Computed values

With DFT (r2SCAN), we obtain for Ta12V (space group R-3m) a N(E_F) of 0.75 per eV per atom.
With DFT (r2SCAN), we obtain for Cr2NiRh5 (space group I4/mmm, No. 139) a d(log moment)/d(log volume) of 2.18 and a K of 209 GPa.
Calculations on Zr2TeSe3 (space group C2/m) with r²SCAN+rVV10 yield a hull distance of 6 meV/atom, a cohesive energy of the solid of 5.20 eV atom⁻¹, a density of 5.56 g/cc and a formation energy per atom including spin-orbit coupling of -1.434 eV atom⁻¹.
Calculations on ZnBeTe2 (space group Pmn21, No. 31) with r²SCAN + spin-orbit coupling yield a SOC-induced valence-band spin splitting of 0.00 meV, a valence-band spin-splitting strength α_v of 0.12 eV Å, a conduction-band spin splitting of 32 meV and a spin-splitting parameter α of the conduction band of 0.51 eV Å.
Calculations on delafossite CuGaO2 (space group R-3m, No. 166) with DFT (r2SCAN) yield a K_0 of 175 GPa. As measured, it has a bulk modulus of 202 GPa (delafossite, powder).
Calculations on Zr4RhCu (space group Cmmm) with DFT (r2SCAN) yield an interband contribution to ε_2 at 3 eV of 13 and an interband contribution to ε_2 at 5 eV of 11.
With DFT (r2SCAN), we obtain for Zn2Ga10Sn (space group Fmmm, No. 69) a CIE L* of 96, a redness (a*) of 0.00, a CIELAB b* (+ yellow, − blue) of 0.00 and a CIE 1976 a,b chroma of 0.00.
Calculations on La2AuZn3 (space group Pmm2, No. 25) with DFT (r2SCAN) yield a spectral reflectance R(λ) at 450 nm of 51 %, a spectral reflectance R(λ) at 550 nm of 63 %, a spectral reflectance R(λ) at 633 nm of 63 % and a spectral reflectance R(λ) at 650 nm of 64 %.
With DFT (r2SCAN), we obtain for Ta2P (space group Pnnm) (remark: metallic, and in good metals electrons carry most of the heat) a Pugh's ductility index (B/G) of 1.97, a compressional wave velocity of 5.33 km/s, a transverse speed of sound of 2.93 km/s, a Debye velocity of 3.27 km/s, a Debye temperature T_D of 388 K and a minimal lattice thermal conductivity (k_min) of 0.99 W/m·K.
With DFT (r2SCAN), we obtain for Ta5Mo4Au (space group P4/mmm, No. 123) a shortest Ta–Mo bond length of 2.72 Å and a shortest Ta–Au bond length of 2.88 Å.
With r²SCAN+rVV10, we obtain for Sr5Ag2N (space group Fmmm, No. 69) an orbital-resolved DOS at E_F for Sr 4d (eV⁻¹ per Sr atom) of 0.72, an orbital-resolved DOS at E_F for Ag 4d (eV⁻¹ per Ag atom) of 0.023 and an orbital-resolved DOS at E_F for N 2p (eV⁻¹ per N atom) of 0.22.
With r²SCAN+rVV10, we obtain for K3Pu3GeS8 (space group R-3m, No. 166) a ΔH_f of -1.60 eV atom⁻¹.
Calculations on Sc2TiMnSi2 (space group P-4m2, No. 115) with DFT (r2SCAN) yield a principal component of the electric field gradient at the scandium site of -1.03 ×10²¹ V/m², a Sc quadrupolar asymmetry parameter η_Q of 0.05, a magnitude of the Sc quadrupole coupling constant of 5.49 MHz, a maximum scandium nuclear quadrupole resonance (NQR) frequency of 1.18 MHz, a principal component of the electric field gradient at the titanium site of 0.22 ×10²¹ V/m² and a Ti quadrupolar asymmetry parameter η_Q of 0.00.
With hybrid DFT (HSE06), we obtain for C6H6CoN8O4 (space group C2/c) a calculated band-gap energy of 4.55 eV.
With DFT (r2SCAN), we obtain for CsBrO4 (space group I41/amd, No. 141) a ΔH_f of -0.44 eV atom⁻¹.
With DFT (r2SCAN), we obtain for K3CaHP2O8 (space group C2/m, No. 12) an average electron effective mass of 0.53 m_0.